First-principles data

Crystal & Space group & System & experiment & Functional & Remark & Result \\
\hline
Co₃PtRh₄ & P4/mmm, #123 & double counting: fixed, bands: r2scan, kelvin: 600 & - & r2SCAN+DMFT at 600 K with a fixed double counting & - & magnetic-ion contribution to the states at the poorer edge of the DMFT gap (0 if there is no gap or a wide band sets it) 0.00 % \\
Ru9Be3O4 & P3m1 & - & - & r2SCAN & - & calculated Eg 0.0 eV \\
Zr2SnO6 & Pc & - & - & r2SCAN+rVV10 & - & formation enthalpy -3.1 eV/atom \\
F₉GeNOTi & P2₁2₁2₁, #19 & start: r²SCAN & - & GW (G0W0@r2SCAN) & - & calculated Eg 7.7 eV \\
Au2Al3Si5 & P2/c & - & - & r2SCAN & - & net magnetization 0.0 μB per atom \\
AuP & P2₁/c, #14 & - & - & r2SCAN+rVV10 & - & net magnetization 0.0 μB per atom \\
Li2O & Pnma & - & Li2O (Fm-3m): band gap = 8.0 eV & HSE06 & - & calculated Eg 7.5 eV \\
PtTe₃V₂ & Cm, #8 & - & - & r2SCAN+rVV10 & - & average volume per atom 23 Å³ per atom \\
AgNaO₂ & P2₁/c, #14 & - & - & r2SCAN & - & crystallographic density Dx 5.23 g/cc; atomization energy per atom 3.17 eV/atom \\
S₆SiSn₂Ti & P1, #1 & spin polarization neglected & - & r2SCAN+rVV10 & - & average volume per atom 23 Å³ per atom \\
CdFe6In6SnO21 & P63/m & - & - & r2SCAN+U & - & shear modulus 70 GPa; Young's modulus 186 GPa \\
CO₂Ti₄ & R3m, #160 & - & - & r2SCAN+rVV10 & - & net magnetization 0.0 μB per atom \\
InSbV₆ & Pm3̄, #200 & (201)-oriented surface & - & r2SCAN & - & specific surface energy 2.0 J m⁻² \\
FeSbSn₂ & I4₁/acd, #142 & - & - & r2SCAN & - & net magnetization 0.0 μB per atom \\
CoF₄Sn & Pna2₁, #33 & - & - & r2SCAN+U+rVV10 & - & net magnetization 0.0 μB per atom \\
Ge₃Ru₈SiTi₃V & Pm3̄m, #221 & - & - & r2SCAN & - & calculated Eg 0.0 eV \\
LaNNi₂O₅ & I4̄2m, #121 & - & - & r2SCAN+U & - & formation enthalpy -1.5 eV/atom \\
FeIr₃ & Pm3̄m, #221 & - & - & r2SCAN & - & formation enthalpy -0.1 eV/atom \\
Al₂Fe₅Os & Immm, #71 & - & - & r2SCAN & - & largest local moment 2.76 μB; saturation magnetic polarisation Js 1.50 T; magnitude of the spin polarisation P at the Fermi energy 43 %; energetic preference for ferromagnetism over the lowest-lying alternative ordering 51 meV per magnetic atom \\
Cu₂Mo₂S₅ & P2₁/c, #14 & - & - & r2SCAN+rVV10 & - & formation enthalpy -0.7 eV/atom \\
AuSe₃V & P2₁/m, #11 & - & - & r2SCAN+rVV10 & the magnetic order is undecided & largest local moment 1.32 μB; saturation magnetic polarisation Js 0.12 T; magnitude of the spin polarisation P at the Fermi energy 46 %; energetic preference for ferromagnetism over the lowest-lying alternative ordering 0.0 meV per magnetic atom \\
CdZnTe2 & P-4m2 & - & - & r2SCAN+rVV10 & - & crystallographic density Dx 5.76 g/cc; E_compound − E_competing phases 12 meV/atom; atomization energy per atom 2.52 eV/atom \\
kesterite copper zinc germanium sulfide & I4̄, #82 & - & - & AFQMC on cohesion (with the RPA's size correction) & - & AFQMC cohesive energy 3.69 eV/atom; fraction of the cohesive energy due to electron correlation 47 % \\
NiCr3O6 & Ia-3 & - & - & r2SCAN+U & - & net magnetization 0.6 μB per atom \\